Calculated properties

VSiAs (#129) / r²SCAN / calculated density: 5.98 g/cm^3 / crystal binding energy relative to isolated atoms: 4.53 eV per atom / density of states at the Fermi level: 0.163 per eV per atom
sodium iron fluoride NaFe2F6 (#5) / r²SCAN+U / enthalpy of formation: -2.7 eV per atom
La2O2Se (lanthanum oxyselenide) (#164) / HSE / calculated VBM–CBM gap: 3.4 eV
uranium gold antimonide UAuSb2 (#129) / r²SCAN (remark: the magnetic order is undecided) / highest magnetic moment on any atom: 2.54 μB / saturation magnetic polarisation J_s: 0.31 T / Fermi-level spin polarization magnitude: 73 % / energy change from FM to the most stable non-FM ordering: 2 meV per magnetic atom; vs measured: saturation moment per atom 0.2 μB (1.9 K, spontaneous magnetization)
CaMg intermetallic (#221) / r²SCAN / enthalpy of formation: -0.1 eV per atom
YSeCl (#62) / r²SCAN+D3 / calculated density: 5.12 g/cm^3 / decomposition energy (negative if stable): 41 meV per atom
rubidium mercury indium fluoride RbHgInF6 (#47) / r²SCAN+rVV10 / enthalpy of formation: -2.4 eV per atom
CaAgPb (P63/mmc) / r²SCAN / bulk modulus B_0: 47 GPa
H2Cl2O5 (#1) / PBE+D3 / net magnetic moment μ: 0.0 μB per atom
cesium rubidium chromium oxide Cs2RbCrO4 (#59) / r²SCAN+U / calculated density: 4.31 g/cm^3 / decomposition energy (negative if stable): 15 meV per atom
rubidium gadolinium oxide RbGdO2 (#166) / HSE / calculated direct band gap: 5.01 eV / calculated density: 6.42 g/cm^3
manganese nickel antimonide Mn6NiSb6 (#189) / r²SCAN / highest magnetic moment on any atom: 3.84 μB / saturation magnetic polarisation J_s: 0.98 T / Fermi-level spin polarization magnitude: 2 % / energy change from FM to the most stable non-FM ordering: 34 meV per magnetic atom
Sr2Pd intermetallic (#189) / r²SCAN / enthalpy of formation: -0.4 eV per atom
CuBeGeO4 (#49) / r²SCAN / volume per atom: 11 A^3/atom
cesium sodium copper hydride Cs2NaCuH6 (#139) / AFQMC on cohesion (with the RPA's size correction) / auxiliary-field QMC cohesive energy E_coh: 2.07 eV per atom / relative correlation contribution to the cohesive energy: 40 %
Eu2HOBr (#67) / r²SCAN+U, with Eu²⁺ and U = 5 eV / lowest empty 4f level in r2SCAN+U: 12.0 eV / highest filled 4f level in r2SCAN+U: 1.7 eV
ScMn4Al8 (I4/mmm) / r²SCAN / volume per atom: 15 A^3/atom; vs measured: volume 14.99 Å³/atom (diffraction)
KAu3Cd2 intermetallic (#191) / r²SCAN / enthalpy of formation: -0.3 eV per atom
lanthanum copper fluoride LaCuF6 (#166) / r²SCAN / calculated density: 5.49 g/cm^3 / crystal binding energy relative to isolated atoms: 4.69 eV per atom
nickel zirconium sulfide Ni2Zr3S6 (#146) / HSE / calculated VBM–CBM gap: 0.7 eV
CdSe2O5 (C2/c) / GGA-PBE / calculated density: 4.41 g/cm^3 / decomposition energy (negative if stable): -11 meV per atom / crystal binding energy relative to isolated atoms: 3.59 eV per atom
Fe3Co4Al intermetallic (#141) / r²SCAN / calculated VBM–CBM gap: 0.0 eV
BaAl2S4 (barium thioaluminate) (#66) / GGA-PBE / enthalpy of formation: -1.5 eV per atom
Cu(OH)F (copper hydroxyfluoride) (#33) / a study of an altermagnet's splitting in HSE06 (with r²SCAN's k-mesh correction) (remark: from a coarse k-mesh) / average altermagnetic splitting ⟨ΔE⟩ from HSE06: 0.031 eV